Computed values

Nb2TiSiC4 [P3m1], +2.4% uniaxial deformation along [11-20], cell otherwise fixed by r²SCAN => lowest optical-branch frequency at the BZ center (negative for an imaginary mode) 89.43 1/cm
SnSe2 [I4/mcm] by optB88-vdW => mean atomic volume 26 A^3/atom [experimental value: SnSe2 (P-3m1): volume 25.74 Å³/atom (diffraction)]
Cu2GaBS4 [I-4], +4.5% axial strain in the [100] direction by PET-OMAD-S+D3(BJ) (machine-learned potential) => energy relative to the unstrained structure 8.022 meV/atom, axial stress under uniaxial loading (tensile positive) 3.890 GPa
LiAgAl2S4 [I-4] by r²SCAN+D3(BJ) => static dielectric constant 7
Pb2CdO2I2 [C2/m] by rVV10 => effective mass of electrons 0.44 m0
KRb3Ag4Se4 [I4mm], [001]–[110] shear strain: +1.8% by r²SCANh => theoretical energy band gap 1.5 eV
PdFeOTe [P4/nmm], -0.5% uniaxial strain along [110] by optB88-vdW+U => DOS within ~0.2 eV of EF 0.428 states/eV per atom, spin polarization around the Fermi energy -1.95 %, highest spin moment of any atom 3.843 μB
KRbSiF2Cl4 [Cm] by HSE06 (remark: doubtful: it includes the strain energy of another functional's geometry) => energy relative to the composition-weighted average of Rb2SiF2Cl4 and K2SiF2Cl4 in their C2/m forms 2.353 meV/atom
CaAgAl4Ge2 [R-3m] by HSE06 => theoretical energy band gap 0.0 eV
Zr6AlSn [P4/mmm] by r²SCAN => basal-plane resistivity due to electron-phonon scattering at room temperature 66.78 μΩ cm, phonon-limited resistivity along the c axis at room temperature 79.99 μΩ cm, λep 0.724, electron MFP at room temperature 3.123 nm
Cd4S3Te [Cmmm] by GGA-PBEsol => mean atomic volume 21 A^3/atom
BaMgSe2 [Pmmn] by DD-r²SCANH => theoretical energy band gap 3.5 eV
FeSi [Pm-3m], (111) in-plane biaxial strain of +2%, no out-of-plane cell relaxation by r²SCAN => lowest optical-branch frequency at the BZ center (negative for an imaginary mode) 288.2 1/cm
MgCd3S2Te2 [Pm], using the MgZn3S2Te2 cell parameters by PET-OMAD-S (machine-learned potential) => lowest optical-branch frequency at the BZ center (negative for an imaginary mode) -25.90 1/cm
Cu3Sn [P6_3/mmc], -1% biaxial strain parallel to (0001) by r²SCAN+SOC => mean atomic volume 14 A^3/atom [experimental value: unstrained Cu3Sn (Cmcm): volume 14.29 Å³/atom (293 K, diffraction)]
YSeO3F [P2_1/m], +1.5% axial strain in the [100] direction by GGA-PBEsol => energy relative to the unstrained structure 1.677 meV/atom, axial stress under uniaxial loading (tensile positive) 2.150 GPa
Mo3Rh [P6_3/mmc] by PET-OMat-S (machine-learned potential) => mean atomic volume 15 A^3/atom
ScNi4Ga [F-43m] by GGA-PBEsol => lowest optical-branch frequency at the BZ center (negative for an imaginary mode) 64.42 1/cm, λep 0.478, electron MFP at room temperature 2.608 nm
epsilon-Co3N, -0.75% biaxial strain parallel to (11-20) by GGA-PBEsol => strain perpendicular to the (11-20) plane 0.759 %
Ca4Pt2FeNiN2 [I4/mmm], +1.6% biaxial strain in the (001) plane, other dimensions held by r²SCAN => DOS within ~0.2 eV of EF 0.251 states/eV per atom, spin polarization around the Fermi energy 60.87 %, highest spin moment of any atom 2.232 μB, energy relative to the unstrained structure 4.954 meV/atom, direction-averaged in-plane stress σip (positive for tension) 2.723 GPa
Cs3RbC4N4 [Fmm2] by GGA-PBEsol => shear modulus (VRH average) 3.14 GPa, E_VRH 8.72 GPa, energy relative to the composition-weighted average of RbCN and CsCN in their Pmmn forms 0.468 meV/atom, polycrystalline Poisson's ratio ν (Hill average) 0.390, polycrystalline longitudinal elastic wave velocity vl 2.487 km s⁻¹, polycrystalline shear wave velocity 1.057 km s⁻¹
Cd2PAt [I-42d] by PET-MAD-S 1.6+D3(BJ) (machine-learned potential) => mean atomic volume 33 A^3/atom
ZrNbMoCu [F-43m] by r²SCAN => mean atomic volume 17 A^3/atom
SnAgGe [F-43m], using the SnPtGe cell parameters by SOGGA (remark: doubtful) => Fermi-surface average of vF 9.264 10⁵ m/s
W5Mo3 [P-4m2] by GGA-PBEsol => mean atomic volume 16 A^3/atom
ICl [Cm] by rVV10 => mean atomic volume 37 A^3/atom [experimental value: ICl (P21/c): volume 35.72 Å³/atom (diffraction)]
B3N2As [P3m1], at 6 GPa by r²SCAN => room-temperature resistivity 23 μΩ cm
RbK3Zn2As2H2 [Pm], -3.6% uniaxial deformation along [001], cell otherwise fixed by r²SCAN => theoretical energy band gap 2.1 eV
Ba3MgZn2Cu6 [C2/m] by GGA-PBEsol => bulk modulus B0 48 GPa
WHfSe3Te [P3m1], using the WTiSe3Te cell parameters by rVV10 (remark: without LO-TO splitting) => highest-frequency Γ mode without LO–TO splitting 278 1/cm
HfScCu [P4/nmm] by r²SCAN => crystal density 8.287 g/cc, average nearest-neighbor distance 2.815 angstrom, a-axis length 3.166 angstrom, c-axis length 11.47 angstrom, avg. NN distance at the Sc site (14 neighbors) 3.225 angstrom
ScAl5N6 [P-4m2] by evGW@r²SCAN => theoretical minimum direct energy gap 4.670 eV